{"formula": "FeB", "sg": "Pnma", "case": "-3% uniaxial strain along [100]", "experimental value": "unstrained FeB (Pnma): band gap 0 eV (a metal, no gap)", "xc": "PBEsol", "computed band gap E_g [eV]": 0.00}
{"formula": "magnesium zinc oxide (MgZnO2)", "sg": "#187", "case": "-1.5% (10-10) biaxial strain, out-of-plane dimension fixed", "experimental value": "MgZnO2 (alloy, P63mc): band gap 4.5 eV (film)", "xc": "HSE06@PBE", "computed band gap E_g [eV]": 3.09}
{"formula": "3C-SiC", "sg": "F-43m", "experimental value": "band gap 2.3 eV (3C, indirect)", "xc": "WC+SOC", "computed band gap E_g [eV]": 1.27}
{"formula": "hafnium tin selenide (HfSn2Se6)", "sg": "#164", "xc": "PBE", "computed band gap E_g [eV]": 0.40}
{"formula": "4H-zinc sulfide", "case": "P63mc configuration 2 prior to optimization", "experimental value": "band gap 3.85 eV (4H)", "xc": "HSEsol", "computed band gap E_g [eV]": 3.29}
{"formula": "magnesium zinc oxide (Mg3ZnO4)", "sg": "#221", "case": "+2.4% axial strain along [111] at fixed cross-section", "xc": "HSE06@PBE", "computed band gap E_g [eV]": 4.03}
{"formula": "intermetallic Ba2ZnBi2", "sg": "#72", "case": "+3% (010) biaxial strain, out-of-plane dimension fixed", "xc": "HSE06@PBE", "remark": "doubtful: the step to a band edge, which was taken from another method's bands, may not hold here", "computed band gap E_g [eV]": 0.48}
{"formula": "SnGeSi6", "sg": "#6", "case": "+1.5% strain applied along the [010] axis", "xc": "rSCAN", "computed band gap E_g [eV]": 0.45}